DFT results

Within PBE0@PBE, monoclinic HfZrO4 (space group P21/m) is found to have a calculated Eg of 6.98 eV.

Within DFT-r2SCAN, monoclinic Nb3Pt3SnGeSi2 (space group Pm) is found to have a calculated Eg of 0.00 eV.

Within rSCAN, Nb2NiCo3 (space group P63/mmc) is found to have a calculated Eg of 0.00 eV.

tetragonal PbTiO3 (space group P4mm) was studied in PBE0, where its calculated Eg equals 3.93 eV.

Li2H2SeO5 (space group P21) was studied in DFT-PBE, where its calculated Eg equals 4.14 eV.

Within HSE06@PBE, chalcopyrite AgGaSe2 (space group I-42d) (-2.4% biaxial strain in the (001) plane) is found to have a calculated Eg of 1.32 eV. Experiment gives unstrained AgGaSe2 (I-42d) a band gap of 1.8 eV (powder, optical band gap).

Within HSE06@PBE, AsTaF8 (space group Cmmm) is found to have a calculated Eg of 4.27 eV.

tetragonal YBiV2O8 (space group I-4m2) was studied in DFT-HSE06, where its calculated Eg equals 3.95 eV. As measured, Bi0.5Y0.5VO4 (alloy, I41/amd) has a band gap of 2.7 eV (diffuse reflectance onset).

Within AM05, tetragonal TaMo3 (space group P4/mmm) is found to have a calculated Eg of 0.00 eV.

Within GW (G0W0 from PBE), tetragonal TiO2 (space group P42/nmc) is found to have a calculated Eg of 3.79 eV. Measurements on TiO2 (anatase, I41/amd) find a band gap of 3.21 eV (powder, UV-vis diffuse reflectance).

Within DFT-PBE, SnSi4C5 (space group Imm2) (-1.5% biaxial strain in the (001) plane) is found to have a calculated Eg of 0.72 eV.

Within mBJ, cubic LiBaLaTeO6 (space group F-43m) (external pressure of 4 GPa) is found to have a calculated Eg of 3.40 eV.